Computed values

* Y₄Rh₃Pd (P4/mmm): rev-vdW-DF2 density of states within about 0.4 eV of the Fermi level 0.533 states/eV per atom
* Ag3SnSe3 (R-3), Ge substituting for Sn, 1 in 4: r2SCAN (remark: doubtful: the cells may differ in a second way, such as a distortion that only some of them made, so their differences needn't come from the stated change) density of states within about 0.4 eV of the Fermi level 0.216 states/eV per atom
* V₂Mo₁₃ (P-1), (010) facet, 12.7 Å thick: HSE06 work function 4.03 eV
* pyrite platinum pernitride, point defect Au_Pt, sublattice concentration 1/8: r2SCAN (remark: doubtful) mean distance from the doped site to its 6 nearest neighbours 2.161 Å, change in volume per atom 1.982 %
* stannite copper iron tin sulfide: PBEsol (remark: not the ground state) lattice constant a 5.383 Å, lattice constant c 10.49 Å, density 4.696 g/cm³, mean distance to the nearest neighbour 2.279 Å, shortest distance between two atoms 2.241 Å; vs lab value: a = 5.46, c = 10.725 Å (tetragonal zincblende superstructure), density 4.4 g/cm³ (stannite, average for mineral)
* Nb2GeO6 (Cc): HSE06 calculated widest gap near the Fermi level 2.837 eV, calculated gap between filled and empty levels 2.837 eV
* BaPt₄Si₄ (I4/m), point defect Cs_Ba, sublattice concentration 1/4: r2SCAN substitution energy 1.88 eV
* ordered InP₀.₆₂₅As₀.₃₇₅ (P3m1), neutral point defect In_P (site 1 of 5), 48-atom supercell, referenced to the pure elements: r2SCAN formation energy 2.59 eV
* FeCo₃Pt (P2₁/m), (010) facet, 3.6 Å thick: r2SCAN magnetic moment 1.95 μB per atom
* ordered Ga₀.₂₅Al₀.₇₅As (I-42m), neutral point defect V_As, 32-atom host supercell: WC (remark: doubtful: the moment doesn't fit the electron count, so bands are partly filled on this k-mesh) calculated widest gap near the Fermi level 0.552 eV, calculated gap between filled and empty levels 0.000 eV; vs lab value: undoped Ga0.25Al0.75As (alloy, F-43m): band gap 2.0 eV (300 K, indirect, Schottky barrier photoresponse)
* Ta (Im-3m), (311) surface, 6.4 Å film: r2SCAN work function 3.92 eV; vs lab value: Ta (Im-3m): work function 4.25 eV (thermionic)
* Ru3NiAl6 (Amm2), neutral Al vacancy (site 2 of 6), 30-atom cell: PBEsol+DMFT largest lasting moment of a d shell in the paramagnet 0.079 μB, largest instantaneous moment of a d shell 1.381 μB
* Cd2HgSSeTe (C2): r2SCAN electron effective mass 0.05 electron masses
* aluminum antimonide (F-43m), point defect Fe_Al, sublattice concentration 1/27: HSE06 lattice constant a 6.168 Å, mean distance from the doped site to its 4 nearest neighbours 2.654 Å, change in volume per atom -0.061 %
* Cs₂Pb₂STe₂ (C2/m), neutral point defect V_Pb, 28-atom supercell, referenced to the pure elements: PBEsol formation energy 0.97 eV
* wurtzite MgTe (P63mc), Li substituting for Mg, 25% Li: PBEsol+D3(BJ) (remark: doubtful) calculated widest gap near the Fermi level 2.061 eV; vs lab value: undoped MgTe (β, wurtzite, P63mc): band gap 3.49 eV (direct)
* ordered In₀.₂₅Ga₀.₇₅N (P-4m2), point defect As_N (next to 2 Ga and 2 In), sublattice concentration 1/16: HSE06 calculated widest gap near the Fermi level 0.755 eV, calculated gap between filled and empty levels 0.755 eV; vs lab value: In0.25Ga0.75N (alloy, P63mc): band gap 2.55 eV (film, 105 nm, 295 K, optical transmission)
* Na₂ZnSnS₄ (I-42m): r2SCAN elastic constant C44 3.65 GPa, Poisson's ratio (Hill average) 0.401
* zinc-blende GaP (F-43m), Mo substituting for Ga, 1 in 16: TASK net spin moment of the cell 1 μB, largest spin moment on one atom 0.814 μB
* TaNb7C4 (P-1), far pair: r2SCAN (remark: doubtful: the cells may differ in a second way, such as a distortion that only some of them made, so their differences needn't come from the stated change) interaction energy of the pair (negative for attraction) 0.000 eV
* HfNi₂As₂ (P-3m1), (11-20) facet, 3.9 Å thick: r2SCAN+rVV10 surface energy 1.40 J/m²
* B2 cobalt monosilicide, point defect Au_Co, sublattice concentration 1/16: optB88-vdW density of states within about 0.4 eV of the Fermi level 0.720 states/eV per atom, spin polarisation near the Fermi level -28.57 %, net spin moment of the cell 6.281 μB, largest spin moment on one atom 0.536 μB
* Sn3Se2S4 (P-1), sheet, 2 layers: r2SCAN+D3(BJ) cleavage energy 0.29 J/m²
* InGaWO₆ (P-42₁m), neutral point defect Ga_W, 36-atom host supercell: HISS calculated widest gap near the Fermi level 0.979 eV, calculated gap between filled and empty levels 0.000 eV, net spin moment of the cell 3 μB, largest spin moment on one atom 0.810 μB
* HfTa₃Si₂ (Fmm2): r2SCAN+SOC (remark: doubtful: it includes the strain energy of another functional's geometry) formation energy -0.65 eV per atom
* alpha-BFO, point defect Sb_Fe, sublattice concentration 1/8: r2SCAN+rVV10 net spin moment of the cell 3 μB, largest spin moment on one atom 3.882 μB
* anticotunnite caesium sulfide: HSE06 calculated widest gap near the Fermi level 3.118 eV, calculated gap between filled and empty levels 3.118 eV
* Zn2GeSiN4 (I-4), Bi substituting for Ge, 1 in 4: mBJ net spin moment of the cell 1 μB, largest spin moment on one atom 0.193 μB
* CaZr₃N₄ (P6₃/mmc), point defect Ti_Zr (site 2 of 2), sublattice concentration 1/18: r2SCAN lattice constant a 3.256 Å, lattice constant c 21.82 Å, mean distance from the doped site to its 6 nearest neighbours 2.195 Å, change in volume per atom -0.860 %
* Mo₅Ag (C2/m): EAM (force field) (remark: without LO-TO splitting) highest zone-center phonon 266 cm⁻¹
* CsPdCl₃ (Ibam), (010) facet, 13.6 Å thick: PBEsol ionization energy 5.49 eV
* Ti₄NbGa₃ (I4/mmm), point defect Ge_Ga (14-fold site), sublattice concentration 1/12: PBEsol density of states within about 0.4 eV of the Fermi level 0.651 states/eV per atom